First-principles data

Calculations on Cd2Hg3Te5 (I-4m2) with PET-OMat-S+D3(BJ) (machine-learned potential) yield a volume of 35.0 Å³ per atom.

With PBEsol, we obtain for FePtSi (P63/mmc) (remark: without LO-TO splitting) a highest zone-center phonon of 344 cm⁻¹.

Calculations on Ag3BiSe4 (Pc) with LDA (remark: doubtful: it includes the strain energy of another functional's geometry) yield an energy relative to the I-42m order of 17.20 meV/atom.

With MACE-MPA-0 (machine-learned potential), we obtain for In3Ga2Sb5 (I-4m2) a formation energy of -0.13 eV per atom.

Calculations on Ti2CrPt9 (P4/mmm) with MACE-MPA-0 (machine-learned potential) yield a volume of 15.3 Å³ per atom.

In experiments on CdTe (zincblende, F-43m), the band gap is 1.43 eV (298 K). With r²SCAN+D3(BJ), we obtain for cadmium telluride (Pnma) a computed smallest direct gap of 1.440 eV.

With r²SCAN+rVV10, we obtain for PtSeO4 (Cmcm) (at p = 5 GPa) a volume of 11.2 Å³ per atom.

With SevenNet-l3i5 (machine-learned potential), we obtain for Ni5Cu7 (Cmmm) a shear modulus (Hill average) of 61.34 GPa, a Young's modulus (Hill average) of 165.2 GPa, a Poisson's ratio (Hill average) of 0.346, a longitudinal speed of sound in a polycrystal of 5.356 km/s, a transverse speed of sound in a polycrystal of 2.597 km/s and an elastic Debye temperature of 388.0 K.

In experiments on LiIO3 (P63), the volume is 13.44 Å³/atom (diffraction). Calculations on LiIO3 (P63) with PBEsol yield a volume of 12.8 Å³ per atom.

With PBEsol, we obtain for Li3LuAs2 (P-3m1) (remark: without LO-TO splitting) a highest zone-center phonon of 464 cm⁻¹.

With LDA, we obtain for PuRu2Si2 (Fmmm) (+3.6% biaxial strain in the (001) plane) (remark: not the ground state) a density of states within about 0.4 eV of the Fermi level of 1.854 states/eV per atom and a largest spin moment on one atom of 4.715 μB.

Calculations on CsMn2F5 (Imma) with PBE+U yield a lattice constant a of 6.724 Å, a lattice constant b of 7.890 Å and a lattice constant c of 11.24 Å.